DFT results

| Formula | Space group | System | lab value | Functional | Remark | Result |
|---|---|---|---|---|---|---|
| Sr2OsRhO6 | R-3 | - | - | DFT-PBEsol | - | density of states within about 0.2 eV of the Fermi level 0.370 states/eV per atom; spin polarisation near the Fermi level 39.25 %; largest spin moment on one atom 1.011 μB |
| cubic LiScPdGe | P-43m, cubic | (111) in-plane biaxial strain of -0.5% | - | PET-MAD-S 1.6 (machine-learned potential) | - | volume 16.1 Å³ per atom |
| C14H14N4O4 | P-1 | at 4 GPa | C14H14N4O4 (P-1) at ambient pressure: volume = 9.93 Å³/atom (298 K, diffraction) | PET-MAD-S 1.6+D3(BJ) (machine-learned potential) | - | volume 7.7 Å³ per atom |
| FeNi2Au | R-3m | +0.75% biaxial strain in the (0001) plane | - | CHGNet 0.3.0 (machine-learned potential) | - | energy relative to the unstrained cell 1.102 meV/atom; mean in-plane stress, positive in tension 1.770 GPa |
| B20 RuGe | - | under uniaxial strain of +1.5% in the [001] direction | - | DFT (LDA) | - | energy relative to the unstrained cell 1.419 meV/atom; uniaxial stress, positive in tension 2.160 GPa |
| rhombohedral MoO2 | R3m, rhombohedral | - | - | MACE-MPA-0+D3(BJ) (machine-learned potential) | - | bulk modulus 43 GPa |
| BiSbSe3 | P21/m | - | - | DFT-PBEsol | - | computed band gap 0.34 eV |
| tetragonal Y4Ag3Zn | P4/mmm, tetragonal | (001) in-plane biaxial strain of -2% | - | PET-MAD-S 1.6 (machine-learned potential) | - | energy relative to the unstrained cell 5.728 meV/atom; mean in-plane stress, positive in tension -1.941 GPa |
| triclinic HgZn2Cd2STe4 | P1, triclinic | P1-type order, 56% pairs of dissimilar atoms | - | LC-ωPBE | - | computed band gap 5.94 eV |
| trigonal HgHfN2 | P3m1, trigonal | - | - | r2SCAN+D3(BJ)-ATM | - | volume 14.0 Å³ per atom |
| cubic MgAu2In | Fm-3m, cubic | - | - | DFT-HSE06 | - | energy of formation -0.41 eV per atom |
| hexagonal GeCN2 | P63/mmc, hexagonal | - | - | mBEEF | - | volume 13.7 Å³ per atom |
| tetragonal Rh3Mg2In | P4/mmm, tetragonal | in the Rh3Zn2In lattice | - | DFT-r2SCAN | - | mean distance to the nearest neighbour 2.640 Å; mean distance from the Mg site to its 14 nearest neighbours 2.812 Å |
| AgCd2GaTe4 | I-42m | - | - | MACE-MPA-0 (machine-learned potential) | - | lowest optical phonon at the zone centre (negative if imaginary) 33.68 cm⁻¹ |
| triclinic Ba3SrW2O6F8 | P1, triclinic | - | - | PET-OMat-S (machine-learned potential) | - | lowest optical phonon at the zone centre (negative if imaginary) 55.12 cm⁻¹ |
| tetragonal Pt5Ag | P4/mmm, tetragonal | (100) in-plane biaxial strain of +1.6% | - | EAM (force field) | - | volume 15.5 Å³ per atom |
| monoclinic MgCuGaTe3 | Cm, monoclinic | in the MgCuInTe3 lattice | - | DFT-PBEsol | - | computed band gap 0.16 eV |
| UAsTe | P4/nmm | +1.5% biaxial strain in the (001) plane | - | MACE-MPA-0 (machine-learned potential) | - | energy relative to the unstrained cell 4.051 meV/atom; mean in-plane stress, positive in tension 1.726 GPa |
| SrBa2Te3 | P-3m1 | - | - | DFT-HSE06 | - | energy of formation -2.01 eV per atom |
| monoclinic HfTi2MoC2N2 | C2, monoclinic | chemically ordered, C2 | - | PET-OMat-S (machine-learned potential) | - | energy of formation -1.08 eV per atom |
| trigonal Rh3Zn2Bi | P-3m1, trigonal | - | - | PET-OMAD-S (machine-learned potential) | - | elastic constant C44 33.51 GPa; Poisson's ratio (Hill average) 0.408; longitudinal speed of sound in a polycrystal 4.137 km/s; transverse speed of sound in a polycrystal 1.633 km/s; elastic Debye temperature 223.7 K |
| hexagonal Sc6ZnTe2 | P-62m, hexagonal | - | - | DFT-r2SCAN | - | lattice constant a 7.775 Å; lattice constant c 3.846 Å; density 4.868 g/cm³; mean distance to the nearest neighbour 2.892 Å |
| trigonal Ca3Cu2Be2P4 | P-3m1, trigonal | - | - | DFT-PBEsol | - | lowest optical phonon at the zone centre (negative if imaginary) 70.88 cm⁻¹ |
| SrCaSn4 | P2/m | - | - | MACE-MPA-0 (machine-learned potential) | without LO-TO splitting | top optical phonon 151 cm⁻¹ |
| MoMnCl5 | C2/c | - | - | DFT-PBEsol | - | computed band gap 0.64 eV |
| tetragonal LaAg2InO2Se2 | P4mm, tetragonal | - | - | DFT-r2SCAN | - | density 7.191 g/cm³; mean distance to the nearest neighbour 2.506 Å; lattice constant a 4.028 Å; lattice constant c 9.383 Å; mean distance from the In site to its 4 nearest neighbours 2.208 Å |
| rhombohedral AgNi2IO6 | R3, rhombohedral | (0001) in-plane biaxial strain of -2% | - | DFT-PBEsol | not the ground state | largest spin moment on one atom 1.544 μB; energy relative to the unstrained cell 7.194 meV/atom; mean in-plane stress, positive in tension -5.100 GPa |
| monoclinic CoIr2Ge4 | C2/m, monoclinic | - | - | optPBE-vdW | - | density of states within about 0.2 eV of the Fermi level 0.396 states/eV per atom; spin polarisation near the Fermi level -11.06 %; largest spin moment on one atom 0.432 μB |
| wolframite-type GaTaO4 | P2/c | - | a = 4.593, b = 5.569, c = 4.965 Å (298 K, synchrotron powder XRD, on the paper's own axes) | DFT-r2SCAN | - | lattice constant a 4.602 Å; lattice constant b 5.586 Å; lattice constant c 4.978 Å; density 8.166 g/cm³; mean distance to the nearest neighbour 1.931 Å; β of the conventional cell 90.53 ° |
| monoclinic CdAl2O4 | P21/m, monoclinic | - | - | TASK | - | computed band gap 4.24 eV |
| tetragonal AgBiTe2 | I-42d, tetragonal | - | AgBiTe2 (phase not stated): density = 8.14 g/cm³ (X-ray density) | DFT-r2SCAN | - | density 6.192 g/cm³; mean distance to the nearest neighbour 2.866 Å; lattice constant a 6.716 Å; lattice constant c 13.60 Å; mean distance from the Bi site to its 4 nearest neighbours 3.045 Å |
| trigonal Nb3Co8Pt | P3m1, trigonal | - | - | DFT-PBEsol | - | energy of formation -0.26 eV per atom |